DFT results

BaSrTi2O6 (R3m)
functional: DD-r2SCANH
theoretical VBM–CBM gap: 4.4 eV
expt.: Ba0.5Sr0.5TiO3 (alloy, Pm-3m): optical gap = 3.05 eV (film, spin-coated at 5500 rpm on Si(100), annealed 850 C, reflectance Tauc plot)

SrAgBi (P63mc, No. 186), (11-20) slab, 7.3 Å thick film
functional: HISS
theoretical VBM–CBM gap: 0.5 eV

NbSe2Cl2 (P-1, No. 2)
functional: PBEsol+DMFT
theoretical VBM–CBM gap: 1.2 eV

HgZnSSe (P2221, No. 17), (110) slab, 4.1 Å thick film
functional: HLE17
theoretical VBM–CBM gap: 2.4 eV

Mg2Ru2Sn (P4/mbm, No. 127), (100) slab, 9.9 Å thick film
functional: HSE06
theoretical VBM–CBM gap: 0.0 eV

HfFeP (Pnma, No. 62), (100) slab, 12.4 Å thick film
functional: HSE06
theoretical VBM–CBM gap: 0.0 eV

Ge4SeTe2S (Cm, No. 8)
functional: B3PW91
remark: doubtful
theoretical VBM–CBM gap: 1.1 eV

Fe5Ga (C2/m, No. 12), (100) slab, 6.9 Å thick film
functional: HSE06
theoretical VBM–CBM gap: 0.0 eV

CuGe (P63/mmc)
functional: LDA
theoretical VBM–CBM gap: 0.0 eV

EuRu2As2, (101) slab, thickness ≈ 8 Å, Si substituted for the outermost As
functional: HSE06
theoretical VBM–CBM gap: 0.0 eV

SnGe3Pb5C (R3m, No. 160)
functional: HSE06
theoretical VBM–CBM gap: 0.0 eV

Ga2Al2PSbAs2 (Pm, No. 6)
functional: r2SCAN+D3(BJ)
theoretical VBM–CBM gap: 0.8 eV

LaY3In2, (110) film, about 9 Å thick ({10-10} on the underlying hexagonal axes)
functional: LDA
theoretical VBM–CBM gap: 0.0 eV

CaIn2O4 (calcium indate) (Cmcm, No. 63)
functional: GW (G₀W₀@r2SCAN)
theoretical VBM–CBM gap: 3.3 eV
expt.: CaIn2O4 (orthorhombic, Pnma): band gap = 3.88 eV (powder, diffuse reflectance)

CaLaCuTe3 (P21/m, No. 11), (010) slab, 6.4 Å thick film
functional: HSE03
theoretical VBM–CBM gap: 0.9 eV

ordered In0.5Ga0.5S (P21/m, No. 11), (010) slab, 11.0 Å thick film
functional: HSE06
theoretical VBM–CBM gap: 1.8 eV